[r2SCAN+rVV10] tetragonal CrMn4Nb5 (P4/mmm, no. 123): average DOS within approximately ±0.2 eV of the Fermi level = 0.418 states/eV per atom, near-EF spin polarization = -31.52 %, highest spin moment of any atom = 1.025 μB
[r²SCAN] Ta2Nb5, (0001) film, about 13 Å thick ({111} on the underlying cubic axes): average DOS within approximately ±0.2 eV of the Fermi level = 1.252 states/eV per atom
[r2SCAN+SOC] orthorhombic IrNb(100) surface (Pmma, no. 51), 20.5 Å thick: average DOS within approximately ±0.2 eV of the Fermi level = 0.672 states/eV per atom
[r2SCAN+SOC] orthorhombic Ir3LaMg3Y2(010) surface (Amm2, no. 38), 6.3 Å thick: average DOS within approximately ±0.2 eV of the Fermi level = 0.537 states/eV per atom
[GGA-PBEsol] AgCuW, film, in (100) orientation,, approximately 11 Å thick, with Ni on the outermost Ag sites: average DOS within approximately ±0.2 eV of the Fermi level = 0.673 states/eV per atom
[MS0] LuPb2 (I4/mmm): average DOS within approximately ±0.2 eV of the Fermi level = 0.845 states/eV per atom, Fermi velocity averaged over the Fermi surface = 6.662 10⁵ m/s
[mBEEF] BaIn6Ir4, film, in (001) orientation,, around 10 Å in thickness, indices relative to the ordered structure's axes, outermost In exchanged for Al: average DOS within approximately ±0.2 eV of the Fermi level = 0.656 states/eV per atom
[r2SCAN+SOC] tetragonal HfIn2(001) surface (I4_1/amd, no. 141), 20.1 Å thick: average DOS within approximately ±0.2 eV of the Fermi level = 0.344 states/eV per atom
[GGA-PBEsol] HfTiMnRh (P4mm), (110) surface, 4.4 Å film: average DOS within approximately ±0.2 eV of the Fermi level = 1.115 states/eV per atom, near-EF spin polarization = -31.11 %, highest spin moment of any atom = 1.788 μB
[r²SCAN] hexagonal C2SSc4Se (P-6m2, no. 187): average DOS within approximately ±0.2 eV of the Fermi level = 0.051 states/eV per atom
[r2SCAN+rVV10] tetragonal CoCuPt(110) surface (P4mm, no. 99), 3.8 Å thick: average DOS within approximately ±0.2 eV of the Fermi level = 0.634 states/eV per atom, near-EF spin polarization = -44.99 %, highest spin moment of any atom = 2.215 μB
[LDA] TiNiAl2 (P4/mmm): average DOS within approximately ±0.2 eV of the Fermi level = 0.516 states/eV per atom, Fermi velocity averaged over the Fermi surface = 3.781 10⁵ m/s
[HSE] tetragonal Co4Ge6Mn(001) surface (I-42m, no. 121), 4.3 Å thick: average DOS within approximately ±0.2 eV of the Fermi level = 0.204 states/eV per atom, near-EF spin polarization = 20.53 %, highest spin moment of any atom = 4.592 μB
[HSE] tetragonal Mo6Ta(100) surface (I4/mmm, no. 139), 6.3 Å thick (remark: doubtful: the cells may differ in a second way, such as a distortion that only some of them made, so their differences needn't come from the stated change): average DOS within approximately ±0.2 eV of the Fermi level = 0.668 states/eV per atom
[HSE] tetragonal Au2IrMg3(110) surface (P4/mmm, no. 123), 6.6 Å thick (remark: doubtful): average DOS within approximately ±0.2 eV of the Fermi level = 0.261 states/eV per atom
[GGA-PBEsol] InSn3 (I4/mmm): average DOS within approximately ±0.2 eV of the Fermi level = 0.477 states/eV per atom, Fermi velocity averaged over the Fermi surface = 12.36 10⁵ m/s, C11 = 57.24 GPa, C12 = 49.10 GPa, C13 = 52.47 GPa, C33 = 50.18 GPa
[r²SCAN] tetragonal N5Ti2V2Zr (I4/mmm, no. 139): average DOS within approximately ±0.2 eV of the Fermi level = 0.560 states/eV per atom
[r2SCAN+rVV10] tetragonal FeIr2Ti3(101) surface (P4/mmm, no. 123), 11.2 Å thick: average DOS within approximately ±0.2 eV of the Fermi level = 0.657 states/eV per atom
[HSE] MgZn6Ga2 (Immm), (010) surface, 11.1 Å film: average DOS within approximately ±0.2 eV of the Fermi level = 0.229 states/eV per atom
[GGA-PBEsol] cubic CoPtSi(110) surface (F-43m, no. 216), 9.6 Å thick: average DOS within approximately ±0.2 eV of the Fermi level = 0.759 states/eV per atom
[HSE] LiSnS2 (R-3m), (10-10) surface, 6.5 Å film: average DOS within approximately ±0.2 eV of the Fermi level = 0.147 states/eV per atom
[GGA-PBEsol] Ti5In (P-62m), (10-10) surface, 13.1 Å film: average DOS within approximately ±0.2 eV of the Fermi level = 1.470 states/eV per atom
[HSE] tetragonal Pr2CuO4 (praseodymium cuprate) (I4/mmm, no. 139): average DOS within approximately ±0.2 eV of the Fermi level = 0.257 states/eV per atom, near-EF spin polarization = 75.28 %, highest spin moment of any atom = 1.811 μB; vs experiment: ordered moment = 0.4 μB (for Cu, neutron diffraction)
[HSE] tetragonal Al3LaSc2(110) surface (P4/mmm, no. 123), 12.2 Å thick: average DOS within approximately ±0.2 eV of the Fermi level = 0.345 states/eV per atom